DFT results

At the r2SCAN level, cubic scandium trialuminide (ScAl<sub>3</sub>) (space group Pm-3m) (with the lattice vectors of RhAl<sub>3</sub>) shows a resistivity ρ at 300 K of 3.3 μΩ cm.
At the r2SCAN level, Ti2RuAl (space group P4/mmm) shows an E<sub>form</sub> of -0.56 eV atom⁻¹.
At the r2SCAN level, hexagonal Na<sub>5</sub>Mg (space group P-62m) shows a mean atomic volume of 33.4 Å³/atom.
According to PBEsol, TiAg (space group P4/nmm) (on the lattice of TiCd) has an electronic density of states near the Fermi level (within about 0.2 eV) of 0.824 states/eV per atom, a directionally averaged bare plasma frequency of 4.151 eV, a ħω_p,ab of 4.496 eV, a Drude ħω_p (c-axis component) of 3.357 eV, a (ρλ)_avg over directions of 13.41 10⁻¹⁶ Ω m² and a basal-plane ρλ of 12.51 10⁻¹⁶ Ω m².
At the PBEsol level, rhombohedral HfSiC<sub>2</sub> (space group R3m) (ε_[0001] = -1%, uniaxial) shows an elastic stiffness c11 of 289.5 GPa, an elastic stiffness c12 of 100.5 GPa, an elastic stiffness c13 of 107.3 GPa, an elastic stiffness c33 of 377.8 GPa and an elastic stiffness c44 of -11.77 GPa.
At the PBEsol level, trigonal In<sub>2</sub>AlP<sub>3</sub> (space group P-3m1) (remark: without LO-TO splitting) shows a top zone-centre optical mode of 274 cm^-1.
At the rev-vdW-DF2 level, hexagonal NaNbS<sub>2</sub> (space group P6<sub>3</sub>/mmc) shows a mean atomic volume of 18.1 Å³/atom. In the lab, NaNbS2 (P63/mmc) shows a volume of 17.81 Å³/atom (diffraction).
At the r2SCAN level, zinc blende cadmium sulfide shows a mean atomic volume of 25.5 Å³/atom. Experimentally, it has a volume of 24.81 Å³/atom (diffraction).
At the PET-OMat-S (machine-learned potential) level, rhombohedral HfVMoC<sub>2</sub> (space group R3m) shows a softest optical mode frequency at q = 0 (negative if unstable) of 105.9 cm^-1.
At the PBEsol level, hexagonal KZnP (space group P-6m2) (remark: without LO-TO splitting) shows a top zone-centre optical mode of 329 cm^-1.
According to r2SCAN, nitratine (NaNO3) (space group R-3c) (remark: doubtful: it includes the strain energy of another functional's geometry) has an E<sub>form</sub> of -1.02 eV atom⁻¹. Experiment gives NaNO3 (R-3c) a formation enthalpy of -111 kcal/mol.
At the PBEsol level, trigonal TiNbSi (space group P3m1) shows a ρλ figure of merit for c-axis transport of 11.06 10⁻¹⁶ Ω m².
At the LDA level, trigonal HfWC<sub>2</sub> (space group P-3m1) shows an electronic density of states near the Fermi level (within about 0.2 eV) of 0.423 states/eV per atom and a Fermi-surface average of v<sub>F</sub> of 3.902 10⁵ m/s.
According to PET-OMat-S (machine-learned potential), HgZn2Te3 (space group I-4m2) (remark: without LO-TO splitting) has a top zone-centre optical mode of 175 cm^-1.
According to PBE, fluorite-type PtSn<sub>2</sub> has an E<sub>form</sub> of -0.36 eV atom⁻¹.
At the PBE level, tetragonal NbSiAs (space group P4/nmm) (biaxial ε<sub>∥</sub> = -3.6%, (001) plane) shows a mean atomic volume of 15.5 Å³/atom. As measured, unstrained NbSiAs (P4/nmm) has a volume of 16.04 Å³/atom (diffraction).
According to r2SCAN, diamond (carbon) (12 GPa) has a mean atomic volume of 5.5 Å³/atom. Measurements on C (Fd-3m) at ambient pressure find a volume of 5.67 Å³/atom (323 K, diffraction).
According to PW91, tetragonal HfAl<sub>2</sub> (space group I4/mmm) (with the lattice vectors of TiAl<sub>2</sub>) has an electronic density of states near the Fermi level (within about 0.2 eV) of 0.374 states/eV per atom and a Fermi-surface average of v<sub>F</sub> of 6.110 10⁵ m/s.
According to PBEsol, tetragonal rutile tin dioxide (biaxial ε<sub>∥</sub> = -0.75%, (001) plane) has a directionally averaged hole effective mass (harmonic mean) of 1.403 m_0, a strain energy E<sub>s</sub> of 1.375 meV/atom and a ⟨σ<sub>∥</sub>⟩ (tension positive) of -2.218 GPa.
According to r2SCAN, AlB2-type TaB2 (space group P6/mmm) (-2.4% uniaxial strain along [11-20]) has an electron-phonon coupling strength λ of 1.098 and an average distance an electron travels between collisions at 300 K of 5.505 nm.
At the PBEsol level, Al2PSb (space group P3m1) (at 0.5 GPa) (remark: doubtful) shows a Tr(κ<sub>L</sub>)/3 at 300 K of 24.24 W m⁻¹ K⁻¹, a 300 K lattice thermal conductivity (LTC) transverse to the c axis of 28.28 W m⁻¹ K⁻¹, a κ<sub>L</sub> along the c axis at 300 K of 16.16 W m⁻¹ K⁻¹ and an average lattice thermal conductivity of the isotopically pure crystal at 300 K of 24.52 W m⁻¹ K⁻¹.
According to PBEsol, trigonal CaMg<sub>2</sub>Sb<sub>2</sub> (space group P-3m1) (3 GPa) (remark: without LO-TO splitting) has a top zone-centre optical mode of 259 cm^-1.
At the r2SCAN level, trigonal NiCuGa (space group P3m1) shows a softest optical mode frequency at q = 0 (negative if unstable) of 105.2 cm^-1.
At the r2SCAN+rVV10 level, tetragonal NaAlSi (space group P4/nmm) shows a mean atomic volume of 20.3 Å³/atom. As measured, NaAlSi (P4/nmm) has a volume of 21.03 Å³/atom (diffraction).